La2PdPt(011) surface (Amm2), La-terminated, with Pd beneath by r²SCAN → work function 2.21 eV
Al3InC3 (R-3m), configurationally random alloy by r²SCAN → energy of formation 0.13 eV/atom
Rb2VO(P2O7) (P212121), (001)-oriented surface, O-terminated, with O and O beneath by r2SCAN+U → outer atoms move out from slab middle (O) 0.04 Å
quadruple perovskite YMn3Al4O12, neutral oxygen-site vacancy, oxygen chemical potential at its upper limit by r2SCAN+U → defect formation energy 5.12 eV
MgTe (F-43m), scandium atom occupying a magnesium lattice site, in the growth limit that most favours this defect by r2SCAN+rVV10 with HSE06 band edges → formation energy with Fermi level at valence band top (charge +1) -1.08 eV, formation energy with Fermi level at valence band top (charge 0) 1.39 eV, formation energy with Fermi level at valence band top (charge -1) 4.92 eV, formation energy with Fermi level at valence band top (charge -2) 8.49 eV
BaCaPdAl (R3m) by r2SCAN+rVV10 → layer net moment 0.40 μB per formula unit, layer thickness between outermost nuclei 3.97 Å, layer strain when freed 2.9 %, layer spacing in the crystal 8.16 Å, shortest contact between layers 4.53 Å
AgCuCdGeS4 (Pmn21), random alloy by r²SCAN → volume 21.3 Å³/atom
Sr2Hf3O8 (C2/m), interstitial Hf by DD-RSH-CAM → transition level above valence band (+4/+3) 5.19 eV, transition level below conduction band (+4/+3) 2.45 eV, transition level above valence band (+1/0) 6.44 eV, transition level below conduction band (+1/0) 1.20 eV, transition level above valence band (0/-1) 6.44 eV, transition level below conduction band (0/-1) 1.20 eV
Ti5S8(11-1) surface (C2/m), terminated by 2 S, with 2 Ti beneath by r²SCAN → tensile surface stress averaged over directions 0.5 N/m
AgInP2Se6 (P-31c), chlorine atom occupying a selenium lattice site, in the growth limit that most favours this defect by r2SCAN+rVV10 with HSE06 band edges → formation energy with Fermi level at valence band top (charge +1) 0.23 eV, formation energy with Fermi level at valence band top (charge -1) 1.93 eV
Al2Sn(BO3)2F2 (I41/amd), silicon atom occupying a boron lattice site, in the growth limit that most favours this defect by r2SCAN with HSE06 band edges → formation energy with Fermi level in mid gap 3.00 eV
Pd2Si (P-62m), (10-10) surface, ending in Pd over Si by r²SCAN → surface energy 1.54 J/m2
Ga2Te5 (Cmc21), fluorine atom occupying a tellurium lattice site, site at 0 0.14 0.57, multiplicity 4, Wyckoff letter a by DD-RSH-CAM → transition level above valence band (+1/-1) 0.85 eV, transition level below conduction band (+1/-1) 0.43 eV
pseudo-scheelite CsReO4(011) surface, Cs-terminated, with O beneath, from the bulk band edges by r²SCAN → electron affinity 2.00 eV
α-FeSO4(112) surface (Cmcm), O-terminated, with O beneath, from the bulk band edges by r2SCAN+U → ionization energy 6.90 eV
delafossite LaCuO2 by r²SCAN → volume 18.1 Å³/atom; vs experimental value: volume 18.10 Å³/atom (diffraction)
In2AsP(110) surface (I-42d), In2AsP-terminated, with In2AsP beneath by r2SCAN+rVV10 → surface energy 0.77 J/m2
Sr6YMn0.5Sc0.5(BO3)6 (P-1), configurationally random alloy by r2SCAN+U → mean nearest neighbour distances (Mn–O) 2.04 Å, mean nearest neighbour distances (Sc–O) 2.09 Å
CsV2OS2(101) surface (P4/mmm), terminated by a half-occupied layer of VO, with S beneath by r²SCAN → moment within spheres of topmost atoms (V) 1.69 μB
BeZnSi2P4 (I-4), Ni on Zn's site by r2SCAN with HSE06 band edges → transition level above valence band (+1/0) 0.36 eV, transition level below conduction band (+1/0) 1.61 eV, transition level above valence band (0/-1) 1.19 eV, transition level below conduction band (0/-1) 0.78 eV, transition level above valence band (-1/-2) 1.90 eV, transition level below conduction band (-1/-2) 0.07 eV
stannite-type CuZn2InS4, lithium atom occupying a zinc lattice site, in the growth limit that most favours this defect by r2SCAN with HSE06 band edges (remark: further charges may be stable) → formation energy with Fermi level in mid gap 0.14 eV
AgNiF5(100) surface (C2/c), F-terminated, with F and AgNiF beneath, from the bulk band edges by HSE06 → electron affinity 7.53 eV
UCr5P3 (P21/m), (100) surface, ending in Cr over P and Cr by r²SCAN → work function 4.20 eV
zinc-blende ZnTe, interstitial aluminum (Al_i) diffusion, charge state +1 by r²SCAN (remark: this method missed its lab check) → migration barrier (in all three dimensions) 1.14 eV
In8As7P (F-43m), phosphorus on the arsenic site, Wyckoff site 4a, (x, y, z) = (0, 0, 0), atomic chemical potentials minimizing the defect formation energy by r2SCAN+rVV10 with HSE06 band edges → formation energy with Fermi level in mid gap 0.01 eV
MgZnSn2As4(110) surface (I-4), ZnSnAs2-terminated, with As beneath, from the bulk band edges by HSE06 → electron affinity 4.50 eV
Ge8Te7Se(11-20) surface (R3m), Ge-terminated, with Ge2Te4 beneath, from the bulk band edges by HSE06 → ionization energy 4.72 eV
Hf7ZrO16 (I-4m2), neutral Zr vacancy, Zr-rich by r²SCAN → unrelaxed formation energy 18.18 eV, change of net moment 2 μB
4H-SiC, arsenic atom occupying a silicon lattice site paired with a phosphorus atom occupying a carbon lattice site by r²SCAN (remark: As_Si–P_C(+2) can rearrange into a lower defect; As_Si–P_C(0) can rearrange into a lower defect) → transition level above valence band (+2/0) 2.08 eV
Sr3MoO6(11-20) surface (R-3), terminated by O (out of SrO2), with 2 Sr beneath, from the bulk band edges by r²SCAN → ionization energy 4.41 eV
Nb3VS6 (P6322), dilute N solute on S's site by r²SCAN → heat of solution at saturation 1.18 eV, change of volume -6.6 Å³ per solute atom
Mg4Cu5Zn (P4/mmm) by r²SCAN → nearest neighbours (Cu–Zn) 2.54 Å, nearest neighbours (Mg–Cu) 2.69 Å